Crystal  Symmetry  System  Method  Remark  Formation energy [eV per atom]  measured
Cu3Au  Pmmm  -  DFT-HSE06  doubtful: it includes the strain energy of another functional's geometry  -0.04  Cu3Au (Pm-3m): formation enthalpy -29 kJ/mol, or -0.074 eV/atom (320 K)
CoMn2O6  P-31m  free-standing 2D crystal, 1L  rVV10  -  -1.46  -